{"compound": "rhombohedral tetraaluminium tricarbide", "system": "biaxially strained by +1.5% in the (11-20) plane, cell otherwise fixed", "method": "DFT (LDA)", "computed band gap [eV]": 1.23, "expt.": "unstrained Al4C3 (R-3m): band gap 2.3 eV (single crystal, optical absorption)"}
{"compound": "CuPS4", "space_group": "P-1", "method": "HISS", "computed band gap [eV]": 2.04}